Calculated properties

cubic titanium aluminide (TiAl) [#227] was studied in r²SCAN (remark: without LO-TO splitting), where its highest optical phonon frequency at Γ equals 293 cm⁻¹.
Within GGA-PBEsol, Sn2Ge2STe3 [R3m] is found to have a volume of 26.7 Å³ per atom.
hexagonal Ti5AlC2 [#187] was studied in PET-OMAD-S (machine-learned potential), where its volume equals 13.7 Å³ per atom.
Within HSE, Au3In [Pmmn] is found to have a volume of 18.4 Å³ per atom. In the lab, it shows a volume of 17.98 Å³/atom (diffraction).
Within LAK, tetragonal Sr3AsIBr2 [#123] is found to have a formation energy from the elements of -2.05 eV/atom.
Within CHGNet 0.3.0 (machine-learned potential), tetragonal ordered In0.25Ga0.25Al0.5N [#82] (remark: without LO-TO splitting) is found to have a highest optical phonon frequency at Γ of 627 cm⁻¹.
rhombohedral MnSnF6 [#148] was studied in GGA-PBEsol (remark: not the ground state), where its max. atomic spin moment ms equals 4.318 Bohr magnetons.
Within r²SCAN, Rh2AuZn3 [Cmmm] (remark: without LO-TO splitting) is found to have a highest optical phonon frequency at Γ of 223 cm⁻¹.